Simulation summary

Crystal; Space group; expt.; Theory; Volume [Å³ per atom]
Pb5S4Te; R-3m; -; PBE; 28.6
t-tellurium; -; volume = 33.94 Å³/atom (diffraction); PBE; 35.0
AlInGa2Sb4; P-42m; -; PET-OMAD-S (machine-learned potential); 30.1
HfVN2; P-6m2; -; PBEsol; 11.8
KNa2AuO; P4/mmm; -; LDA; 20.5
FeCoNi; I4mm; -; PBEsol; 10.7
B1 scandium arsenide; -; volume = 20.39 Å³/atom (diffraction); PBEsol; 19.8
MnCrAl2O4Cl4; Fmm2; -; rVV10; 15.7